Calculated properties

With DFT-PBE, we obtain for In2GaAlS6 in #146 a hole effective mass (harmonic mean over directions) of 0.672 m₀.
Calculations on a 2D sheet of BiSbS3 with DFT-PBEsol yield a unit-cell parameter a of 3.824 angstrom, a cell parameter along the b axis of 14.10 angstrom, an average distance from each atom to its closest neighbor of 2.550 angstrom, a z_max − z_min of the atomic positions of 6.643 angstrom, a minimum distance from S to its nearest neighbors of 2.476 angstrom and a maximum distance from S to its first-shell neighbors of 2.639 angstrom.
In the lab, unstrained MgO (rock salt, Fm-3m) shows a band gap of 7.7 eV. With DFT-r2SCAN, we obtain for MgO in Fm-3m (-1.6% uniaxial strain along [111]) a calculated VBM–CBM gap of 5.8 eV.
With PBE0, we obtain for 2H delafossite CuAlO2 (biaxial ε∥ = +2.4%, (0001) plane) a calculated lowest direct bandgap of 4.841 eV.
With DFT-PBEsol, we obtain for ZrWTe8 in #89 ((110)-plane biaxial strain: +2%, cell clamped out of plane) a near-Fermi-level density of states (DOS, window half-width ≈ 0.2 eV) of 0.298 states/eV per atom, a ΔE vs. the undeformed cell of 6.454 meV per atom and an avg. in-plane stress (+ = tension) of 1.738 GPa.
With MACE-MPA-0 (machine-learned potential), we obtain for WMoCo6 in P-6m2 an average volume per atom of 12 Å^3/atom.
Calculations on LiOsGe2O6 in #225 with DFT-PBE yield a lowest q = 0 optical phonon frequency ν_opt (minus sign if imaginary) of -252.9 cm⁻¹.
Calculations on PrNi4Bi12 in #204 with DFT-PBE yield a unit-cell parameter a of 9.738 angstrom.
With SevenNet-0 (machine-learned potential), we obtain for Zr2CTl MAX phase (at the lattice parameters of Zr2CSn) a bulk modulus B of 126 GPa.
With DFT-r2SCAN, we obtain for Ni3TeO6 in #146 (biaxial ε∥ = -1%, (0001) plane) an electron effective mass of 0.40 m₀.
With MACE-MPA-0+D3(BJ) (machine-learned potential), we obtain for InCuGa2O4 in P-6m2 an average volume per atom of 12 Å^3/atom.
Experiment gives unstrained MgGeO3 (C2/c) a volume of 10.88 Å³/atom (293 K, diffraction). With DFT-PBEsol, we obtain for MgGeO3 in Cm (-0.5% uniaxial strain along [100]) an average volume per atom of 11 Å^3/atom.
When TiS2 (P-3m1) is measured, the volume is 18.96 Å³/atom (diffraction). With optB88-vdW, we obtain for TiS2 in #164 an average volume per atom of 19 Å^3/atom.
With PBE+SOC, we obtain for Ga3Al in #123 (remark: doubtful) a mean Fermi velocity ⟨vF⟩ of 11.46 10⁵ m/s.
With rev-vdW-DF2, we obtain for NbWSe2Te2 in #156 (biaxial ε∥ = -3%, (0001) plane) an average volume per atom of 23 Å^3/atom.
Calculations on TaWMo2C4 in #187 (-3% strain applied along the [1-100] axis) with DFT-PBEsol yield a near-Fermi-level density of states (DOS, window half-width ≈ 0.2 eV) of 0.309 states/eV per atom, a ΔE vs. the undeformed cell of 4.799 meV per atom and a σ_uniaxial (tensile > 0) of -4.116 GPa.